{"formula": "ordered Sc0.5In0.5N", "case": "(11-20) thin film, about 7 Å thick, with Y for the outermost Sc", "xc": "GLLB-SC", "calculated lowest direct bandgap [eV]": 2.782}
{"formula": "marcasite-type ruthenium diantimonide", "xc": "revPBE", "remark": "doubtful: the gap is so narrow that the bands may be crossed or inverted", "calculated lowest direct bandgap [eV]": 0.508, "experiment": "smallest direct gap 0.79 eV (orthorhombic marcasite-type, single crystal, along c, infrared reflectivity)"}
{"formula": "LiI", "sg": "Fm-3m", "case": "(110) surface, 17.0 Å film", "xc": "PBEsol+D3", "calculated lowest direct bandgap [eV]": 3.774, "experiment": "bulk LiI (NaCl structure, Fm-3m): band gap 6.1 eV"}
{"formula": "corundum-type diindium trioxide", "case": "(0001)-oriented surface, 4.9 Å film", "xc": "PBE0@PBE", "calculated lowest direct bandgap [eV]": 3.274, "experiment": "bulk In2O3 (cubic bixbyite, Ia-3): band gap 2.7 eV (single crystal, photoemission)"}
{"formula": "monoclinic SnSi2N4", "sg": "P21/m", "case": "(010)-oriented surface, 4.6 Å film", "xc": "r2SCAN", "calculated lowest direct bandgap [eV]": 0.260}
{"formula": "hexagonal Ba3NBi", "sg": "P63/mmc", "case": "(10-10)-oriented surface, 20.2 Å film", "xc": "AM05", "calculated lowest direct bandgap [eV]": 0.594}
{"formula": "orthorhombic perovskite strontium hafnium oxide", "sg": "Pnma", "xc": "HSE06@PBE", "calculated lowest direct bandgap [eV]": 6.122, "experiment": "SrHfO3 (Pnma): band gap 6.1 eV (film, spectroscopic ellipsometry)"}
{"formula": "monoclinic ordered W0.5Mo0.5Te2", "sg": "Cm", "case": "2D sheet, 1 layer", "xc": "HSEsol", "calculated lowest direct bandgap [eV]": 1.459}
{"formula": "hexagonal molybdenum(IV) telluride", "case": "2D sheet, 1 layer", "xc": "PBE0@PBE", "calculated lowest direct bandgap [eV]": 2.341, "experiment": "MoTe2 (P63/mmc): smallest direct gap 1.06 eV (roughly, as the A exciton's energy, at an unstated temperature, by spectroscopic ellipsometry, on exfoliated multilayer flakes)"}
{"formula": "orthorhombic zirconium(IV) oxide", "sg": "Pca21", "case": "(100)-oriented surface, 8.0 Å film", "xc": "AM05", "calculated lowest direct bandgap [eV]": 3.647, "experiment": "bulk ZrO2 (monoclinic, P21/c): smallest direct gap 5.3 eV (electron energy loss spectroscopy)"}
{"formula": "rhombohedral ordered AlP0.5As0.5", "sg": "R3m", "case": "(11-20)-oriented surface, 5.9 Å film", "xc": "PBE0@PBE", "calculated lowest direct bandgap [eV]": 1.605}
{"formula": "HfNI", "sg": "R-3m", "xc": "LDA", "calculated lowest direct bandgap [eV]": 2.124}
{"formula": "C", "sg": "Fd-3m", "xc": "PBE", "calculated lowest direct bandgap [eV]": 5.609, "experiment": "smallest direct gap 7.0 eV (diamond, approximate, optical spectrum threshold)"}
{"formula": "rhombohedral ordered Mg0.5Zn0.5Se", "sg": "R3m", "case": "(11-20)-oriented surface, 6.1 Å film", "xc": "HSE06@PBE", "calculated lowest direct bandgap [eV]": 3.234}
{"formula": "LiH", "sg": "Fm-3m", "case": "(001) surface, 4.0 Å film", "xc": "RPBE", "calculated lowest direct bandgap [eV]": 3.890}
{"formula": "trigonal ordered AlP0.5Sb0.5", "sg": "P3m1", "case": "(11-20)-oriented surface, 6.1 Å film", "xc": "r2SCAN", "calculated lowest direct bandgap [eV]": 1.162}